optB88-vdW run on Tl2ClI (Amm2), -2.4% biaxial strain in the (001) plane finished: volume = 35.3 Å³ per atom
MACE-MPA-0 (machine-learned potential) run on AlFeLa2O6 (P4/mmm, #123) finished: volume = 11.7 Å³ per atom
PBE run on InGaZnO4 (indium gallium zinc oxide) (R3m, #160), (0001)-plane biaxial strain: +1.6% finished: strain normal to the (0001) plane = -1.521 %
PBE run on Al2LaO6Y (I-42m, #121), (001)-plane biaxial strain: -2% finished: lattice constant a = 5.219 Å, lattice constant c = 7.734 Å, density = 5.955 g/cm³, mean distance to the nearest neighbour = 2.004 Å, shortest distance from O to its first shell of neighbours = 1.889 Å, longest distance from O to its first shell of neighbours = 1.933 Å
PBEsol run on Ge3Si3N8 (R3), -0.75% uniaxial strain along [0001] finished: mean transverse strain = 0.153 %
revTPSS run on Ba3O9SnTi2 (Pmm2, #25) (remark: doubtful) finished: hole mass (harmonic mean over directions) = 1.157 m_e
PBE+D3(BJ) run on ordered In0.75Ga0.25Se0.75S0.25 (P3m1, #156), (0001)-plane biaxial strain: -1.6% finished: lowest optical phonon at the zone centre (negative if imaginary) = 21.40 cm⁻¹
r²SCAN run on ordered Zr0.5Ti0.5SnS4 (C2/m, #12), (001)-plane biaxial strain: -2.4% finished: lattice constant a = 12.20 Å, lattice constant b = 7.159 Å, lattice constant c = 7.181 Å, density = 3.966 g/cm³, mean distance to the nearest neighbour = 2.485 Å, shortest distance from Sn to its first shell of neighbours = 2.519 Å
GFN1-xTB (tight binding) run on GaAlP2 (P3m1) finished: volume = 21.9 Å³ per atom
HSE06@PBE run on h-BN (P63/mmc), +0.75% uniaxial strain along [0001] finished: calculated band gap = 4.82 eV [expt.: unstrained BN (hexagonal, P63/mmc): band gap = 6.0 eV (direct)]
PET-MAD-S 1.6 (machine-learned potential) run on Al2Cu3Rh3 (R-3m, #166), at p = 4 GPa finished: volume = 12.9 Å³ per atom
r²SCAN run on Au3Mg (Pm-3m, #221) finished: volume = 17.3 Å³ per atom [expt.: Au3Mg (Cmcm): volume = 16.92 Å³/atom (diffraction)]